AgInTe₂ (silver indium telluride) [I-42m]; PET-MAD-S 1.6 (machine-learned potential); cell volume per atom: 34.3 Å³/atom; vs lab value: AgInTe2 (I-42d): volume 33.02 Å³/atom (diffraction)
ScRuRhGa [F-43m]; DFT (PBEsol); density of states within about 0.2 eV of the Fermi energy: 0.690 states/eV per atom; average vF: 4.086 10⁵ m/s
corundum-type V2O3 [R-3c], +1.6% uniaxial strain along [0001]; r2SCAN+rVV10; density of states within about 0.2 eV of the Fermi energy: 0.500 states/eV per atom; degree of spin polarisation around EF: 100 %; max. atomic spin moment ms: 1.658 μB; vs lab value: unstrained V2O3 (R-3c): ordered moment 1.2 μB (for V)
Pt₃Pd [I4/mmm], +1.5% biaxial strain in the (001) plane; rMS-RPBEl; cell volume per atom: 15.0 Å³/atom
Nb₂WSi₆ [C222], on the lattice of V2WSi6; DFT (r2SCAN) (remark: without LO-TO splitting); highest Γ-point phonon frequency: 481 cm-1
MgCu₂SiS₄ [I-42m], +2.25% biaxial strain in the (001) plane; DFT (r2SCAN) (remark: without LO-TO splitting); highest Γ-point phonon frequency: 489 cm-1
Sn₃HgSeTe₃ [Amm2]; SCAN; enthalpy of formation: -0.20 eV atom⁻¹
Al₃BAs₂P₂ [Fmm2]; DFT (LDA); K0: 95 GPa